compound	space group	system	method	remark	result	measured
CsHSe	R3m, rhombohedral	(11-20) slab, film thickness 11.2 Å	DFT-HSE06	-	calculated smallest valence-to-conduction band gap at the same k-point 3.686 eV	-
RbSbF3Br	P-1, triclinic	(010) slab, film thickness 6.8 Å	DFT-r2SCAN	-	calculated smallest valence-to-conduction band gap at the same k-point 4.434 eV	-
AlNaSe2	I4/mcm, tetragonal	(100) slab, film thickness 7.5 Å	evGW0@PBEsol	-	calculated smallest valence-to-conduction band gap at the same k-point 4.844 eV	-
Si4CGe3	I-42m	(100) surface, 13.1 Å film	HSE12s+SOC	-	calculated smallest valence-to-conduction band gap at the same k-point 0.394 eV	-
silicon monosulfide	Cmc2_1, orthorhombic	-	rVV10	doubtful: the gap is so narrow that the bands may be crossed or inverted	calculated smallest valence-to-conduction band gap at the same k-point 0.264 eV	-
Pt2Sn2SSe7	Cm, monoclinic	two-dimensional crystal, thickness 1 layer	r2SCAN+rVV10	-	calculated smallest valence-to-conduction band gap at the same k-point 1.339 eV	-
K2SCl6	C2/m, monoclinic	(001) slab, film thickness 11.1 Å	DFT-HSE06	-	calculated smallest valence-to-conduction band gap at the same k-point 3.184 eV	-
ordered Rb0.5Li0.5Br	Immm, orthorhombic	(100) slab, film thickness 4.3 Å	HISS	-	calculated smallest valence-to-conduction band gap at the same k-point 5.969 eV	-
Al4AsSb3	P3m1	(11-20) surface, 10.6 Å film	DFT-PBEsol	-	calculated smallest valence-to-conduction band gap at the same k-point 1.278 eV	-
Ag3CsSe2	C2/m, monoclinic	-	DFT-PBEsol	doubtful: the gap is so narrow that the bands may be crossed or inverted	calculated smallest valence-to-conduction band gap at the same k-point 0.106 eV	-
Ba2Li2PSb	P-6m2, hexagonal	(11-20) slab, film thickness 4.7 Å	DFT-PBEsol	-	calculated smallest valence-to-conduction band gap at the same k-point 0.696 eV	-
CuMgAs	-	(11-20) slab, about 8 Å thick, orientation given in the ordered crystal's axes, with zinc in place of the outermost magnesium	DFT-HSE06	-	calculated smallest valence-to-conduction band gap at the same k-point 0.501 eV	-
AlGa2InP4	P3m1, trigonal	-	HISS	-	calculated smallest valence-to-conduction band gap at the same k-point 2.208 eV	-
Al2In3PSb4	Cm, monoclinic	(010) slab, film thickness 6.6 Å	DFT-HSE06	-	calculated smallest valence-to-conduction band gap at the same k-point 1.080 eV	-
TlHBr2	I4/mcm, tetragonal	(100) slab, film thickness 7.3 Å	GLLB-SC	-	calculated smallest valence-to-conduction band gap at the same k-point 5.250 eV	-
LuInO3	Pnma	(100) surface, 11.4 Å film	DFT-PBEsol	-	calculated smallest valence-to-conduction band gap at the same k-point 1.708 eV	-
CdI2-type silicon disulfide	-	two-dimensional crystal, 3 ML	HISS	-	calculated smallest valence-to-conduction band gap at the same k-point 3.360 eV; hole effective mass (harmonic mean over directions) 0.312 m₀	-
ilmenite-type magnesium metagermanate	-	(10-11) slab, film thickness 12.3 Å	DFT-HSE06	-	calculated smallest valence-to-conduction band gap at the same k-point 4.298 eV	bulk MgGeO3 (Pbca): optical gap = 5.68 eV (polycrystal, 295 K, diffuse reflectance)
PbAt2	P6_3mc, hexagonal	two-dimensional crystal, thickness 1 layer	HISS+SOC	-	calculated smallest valence-to-conduction band gap at the same k-point 1.627 eV	-
SrAg2Te2	C2/c	(001) surface, 13.5 Å film	DFT-HSE06	-	calculated smallest valence-to-conduction band gap at the same k-point 1.668 eV	-
scandium tantalate	P2/m, monoclinic	two-dimensional crystal, thickness 1 layer	HSE06+D3(BJ)	-	calculated smallest valence-to-conduction band gap at the same k-point 5.184 eV	-
ordered Mg0.5Zn0.5Se	Pmc2_1, orthorhombic	(010) slab, film thickness 7.1 Å	PBEsol+D3	-	calculated smallest valence-to-conduction band gap at the same k-point 2.325 eV	-
Cd2MgS2Te	P3m1, trigonal	(11-20) slab, film thickness 8.5 Å	DFT-HSE06	-	calculated smallest valence-to-conduction band gap at the same k-point 2.398 eV	-
trirutile zinc tantalate	-	(100) slab, film thickness 7.1 Å	GW (G₀W₀@r2SCAN)	-	calculated smallest valence-to-conduction band gap at the same k-point 5.984 eV	bulk ZnTa2O6 (Pbcn): band gap = 4.36 eV
ordered Sr0.75Ca0.25S	P4/mmm, tetragonal	-	HISS	-	calculated smallest valence-to-conduction band gap at the same k-point 3.889 eV; hole effective mass (harmonic mean over directions) 0.542 m₀	-
AcCN2F	P21/m	-	DFT-HSE06	-	calculated smallest valence-to-conduction band gap at the same k-point 4.943 eV	-
ordered Cd0.25Hg0.75Te	R3m, rhombohedral	(11-20) slab, film thickness 9.2 Å	DFT-HSE06	doubtful: the cells may differ in a second way, such as a distortion that only some of them made, so their differences needn't come from the stated change	calculated smallest valence-to-conduction band gap at the same k-point 1.487 eV	-
PbMgSSe	P-6m2, hexagonal	(11-20) slab, film thickness 6.0 Å	SCAN+rVV10	-	calculated smallest valence-to-conduction band gap at the same k-point 0.765 eV	-
ordered Si0.5Sn0.5	C2, monoclinic	(100) slab, 3.8 Å thick hydrogen-passivated film	DFT-HSE06	-	calculated smallest valence-to-conduction band gap at the same k-point 4.142 eV	-
SnCdK2S4	I-4, tetragonal	-	HISS	-	calculated smallest valence-to-conduction band gap at the same k-point 3.459 eV	-
BaLaAgS3	P21/m	-	DFT-HSE06	-	calculated smallest valence-to-conduction band gap at the same k-point 2.370 eV	-
6H-PbI2	P3m1	sheet, 3 layers	DFT (LDA)	-	calculated smallest valence-to-conduction band gap at the same k-point 2.178 eV	PbI2 (R-3m): band gap = 2.8 eV (film, 2 layers, scanning tunnelling spectroscopy)